First-principles data

In experiments on unstrained BaMn2Ge2 (I4/mmm), the ordered moment is 3.6 μB (for Mn, roughly, at 2 K, by neutron diffraction). According to PBEsol, BaMn2Ge2 in I4/mmm (-1% biaxial strain in the (001) plane) has an electronic DOS in a window of about ±0.2 eV centered on the Fermi energy of 0.606 states/eV per atom, a near-E<sub>F</sub> spin polarization of -45.63 %, a highest spin magnetic moment among all atomic sites of 2.288 μ_B, a magnetocrystalline anisotropy energy E<sub>MCA</sub> (positive favors an easy axis) of 0.300 meV/atom, an E<sub>MCA</sub>/V (easy axis positive) of 2.393 MJ/m³ and a local orbital moment on the most magnetic species of 0.028 μ_B.

According to GFN1-xTB (tight binding), Mo1 S1 Se3 W1 in Pm ([010] axis strained uniaxially by -0.8%) (remark: doubtful: it relaxed to a cell whose proportions differ from the given one's by over 8%) has a mean atomic volume of 19 A^3/atom.

According to HSE06+D3(BJ), C<sub>10</sub>H<sub>16</sub>N<sub>4</sub>O<sub>4</sub> in P2<sub>1</sub>/c (at 2 gigapascals) has a theoretical minimum direct band gap of 4.860 eV.

At the HSE06+D3 level, In2Al2Ga2Te5Se in Cm shows a theoretical minimum direct band gap of 1.762 eV.